First-principles data

Ge2ScGaTe5 (space group P3m1) was studied in LDA, where its DOS within ~0.4 eV of EF equals 0.352 states/eV per atom.
Within B3LYP, ilmenite CdTiO3 is found to have a calculated width of the largest electronic gap close to EF of 4.937 eV and a calculated E_gap (HOMO-LUMO) of 4.937 eV. Experiment gives CdTiO3 (R-3) a band gap of 3.98 eV (film, 125.07 nm, UV-Vis transmission).
Within HSE06@PBE, orthorhombic InCl(100) (space group Cmcm, orthorhombic) (4.3 Å thick) is found to have a calculated band-gap energy of 3.3 eV.
monoclinic IrPtSi2(010) (space group P2_1/m, monoclinic) (7.1 Å thick) was studied in PBE, where its electron work function equals 4.9 eV.